ordered Sb$_2$S$_{1.5}$Te$_{1.5}$ (No. 12) by LDA -> enthalpy of formation -0.20 eV per atom
TiVSi$_4$ (No. 38) by GGA-PBE -> enthalpy of formation -0.42 eV per atom
ZrSeTe (P3m1) by WC (remark: doubtful: it includes the strain energy of another functional's geometry) -> enthalpy of formation -1.12 eV per atom
ordered Mg$_{0.25}$Zn$_{0.75}$O (No. 156) by SevenNet-l3i5 (machine-learned potential) -> enthalpy of formation -1.74 eV per atom
alpha-Si3N4 (P31c) by r²SCAN (remark: doubtful: it includes the strain energy of another functional's geometry) -> enthalpy of formation -1.33 eV per atom; vs experimental value: formation enthalpy = -1.227 eV/atom (powder, 298.15 K, fluorine combustion calorimetry)
ordered Cd$_{0.5}$Hg$_{0.5}$Se$_{0.5}$Te$_{0.5}$ (No. 156) by r2SCAN+rVV10 (remark: doubtful: it includes the strain energy of another functional's geometry) -> enthalpy of formation -0.36 eV per atom
orthorhombic tridymite (SiO$_2$) (No. 20) by GGA-PBEsol -> enthalpy of formation -2.88 eV per atom; vs experimental value: SiO2 (α-quartz, P3121): formation enthalpy = -3.144 eV/atom (rotating-bomb calorimetry)
SnSi$_2$S$_5$O (No. 1) by GGA-PBEsol -> enthalpy of formation -0.81 eV per atom
Ti$_2$Nb$_2$CN$_3$ (No. 139) by GGA-PBEsol -> enthalpy of formation -1.38 eV per atom
FeSi-type MnSi by GGA-PBE -> enthalpy of formation -0.47 eV per atom; vs experimental value: formation enthalpy = -58.8 kJ/mol, or -0.305 eV/atom (298 K)
ordered Zr$_{0.5}$Ti$_{0.5}$SnS$_4$ (No. 156) by PBE+D3(BJ) -> enthalpy of formation -1.03 eV per atom
Ga$_4$Al$_2$AsP$_5$ (No. 1) by r²SCAN -> enthalpy of formation -0.57 eV per atom
Ru$_2$Ni$_3$Si$_{10}$ (No. 71) by r²SCAN -> enthalpy of formation -0.37 eV per atom
ZrSn$_2$GeO$_8$ (No. 82) by revPBE -> enthalpy of formation -1.87 eV per atom
CoCuAl (No. 216) by PET-OMat-S (machine-learned potential) -> enthalpy of formation 0.20 eV per atom
ordered In$_{0.75}$Ga$_{0.25}$N (No. 6) by r²SCAN (remark: doubtful: it includes the strain energy of another functional's geometry) -> enthalpy of formation -0.20 eV per atom
Hf$_2$SnS$_2$Se$_4$ (No. 8) by r2SCAN+rVV10 (remark: doubtful: it includes the strain energy of another functional's geometry) -> enthalpy of formation -1.22 eV per atom
ordered In$_{0.4}$Ga$_{0.6}$As (No. 5) by AM05 (remark: doubtful: it includes the strain energy of another functional's geometry) -> enthalpy of formation -0.29 eV per atom
ordered Ga$_{0.5}$Al$_{0.5}$Sb$_{0.5}$P$_{0.5}$ (No. 8) by r²SCAN (remark: doubtful: it includes the strain energy of another functional's geometry) -> enthalpy of formation -0.37 eV per atom
LaY$_7$O$_8$H$_8$ (No. 99) by r2SCAN+rVV10 (remark: doubtful: it includes the strain energy of another functional's geometry) -> enthalpy of formation -2.55 eV per atom
Ir$_4$PdPtNi$_2$Si$_8$ (No. 8) by LDA (remark: doubtful: it includes the strain energy of another functional's geometry) -> enthalpy of formation -0.66 eV per atom
ordered TaSe$_{1.5}$S$_{0.5}$, ultrathin sheet by GGA-PBE (remark: doubtful: it includes the strain energy of another functional's geometry) -> enthalpy of formation -0.87 eV per atom
Cu4Zn (I4/m) by PET-MAD-S 1.6 (machine-learned potential) -> enthalpy of formation -0.07 eV per atom
ordered Sn$_{0.5}$Ge$_{0.5}$S$_{0.25}$Se$_{0.75}$ (No. 6) by PW91 (remark: doubtful: it includes the strain energy of another functional's geometry) -> enthalpy of formation -0.34 eV per atom
MoGeSi (No. 107) by LDA -> enthalpy of formation -0.32 eV per atom
ordered Ba$_{0.5}$Ca$_{0.5}$SnO$_3$ (No. 225) by r²SCAN -> enthalpy of formation -2.42 eV per atom
LaNi$_2$Si (No. 166) by GGA-PBE (remark: doubtful: it includes the strain energy of another functional's geometry) -> enthalpy of formation -0.61 eV per atom
AgBiOTe (No. 129) by SevenNet-l3i5 (machine-learned potential) -> enthalpy of formation -0.59 eV per atom
CoPdSi$_2$ (No. 4) by GGA-PBE (remark: doubtful: it includes the strain energy of another functional's geometry) -> enthalpy of formation -0.40 eV per atom
Ba$_2$BiPbO$_6$ (No. 12) by r²SCAN -> enthalpy of formation -2.00 eV per atom
HfSnSi2O8 (I-4m2) by SevenNet-0 (machine-learned potential) -> enthalpy of formation -2.66 eV per atom
BaS2 (C2/c) by MACE-MPA-0+D3(BJ) (machine-learned potential) -> enthalpy of formation -1.57 eV per atom